Computed values

Q: What does evGW@r2SCAN give for K2NiF4-type Ba2O4Zr?
A: The computed band gap is 5.3 eV.

Task: estimate the r2SCAN+SOC result for T′-La2CuO4 (I4/mmm) (-1.5% biaxial strain in the (100) plane) (remark: doubtful: the cell isn't fully relaxed).
Answer: computed band gap 0.0 eV

Task: estimate the HSE result for wurtz-stannite Cu2MgS4Si (+1% biaxial strain parallel to (001)).
Answer: computed band gap 3.0 eV
Measurements on unstrained Cu2MgS4Si (Pmn21) find a band gap of 3.2 eV (powder, UV/Vis/NIR diffuse reflectance).

Q: What does vdW-DF2 give for orthorhombic Hf2TiAlC4 (hafnium titanium aluminum carbide) (Pmmm)?
A: The computed band gap is 0.0 eV.

Q: What does GGA-PBEsol give for LaCd (Cmcm)?
A: The computed band gap is 0.0 eV.

Q: What does r2SCANh give for tetragonal Li2InGaTe4 (lithium indium gallium telluride) (I-42m)?
A: The computed band gap is 1.7 eV.

Task: estimate the HSE result for rhombohedral Al2BGa2P5 (R3m) (lattice parameters set to Ga2Al2BAs5 values).
Answer: computed band gap 1.3 eV

Q: What does B3LYP give for Cd2SSe (P-4m2) (+1.5% biaxial strain in the (110) plane)?
A: The computed band gap is 1.8 eV.